Simulation summary

Q: What does DFT (PBEsol) give for TaW$_3$C$_2$N$_2$ (Cm) (+1.6% uniaxial deformation along [001])?
A: The mean atomic volume is 10.4 Å^3/atom.

Task: estimate the rVV10 result for C$_7$H$_7$NO$_2$S$_4$ (P2$_1$/c) (P = 2 GPa).
Answer: mean atomic volume 10.9 Å^3/atom
When C7H7NO2S4 (P21/c) at ambient pressure is measured, the volume is 11.97 Å³/atom (100 K, diffraction).

Q: What does r2SCAN meta-GGA give for Co$_2$Cu$_3$In$_5$ (P3m1) (P = 4 GPa)?
A: The mean atomic volume is 16.9 Å^3/atom.

Task: estimate the MACE-MPA-0 (machine-learned potential) result for Sn2Ge5Se7 (R-3m) (+3% biaxial strain in the (0001) plane).
Answer: mean atomic volume 24.5 Å^3/atom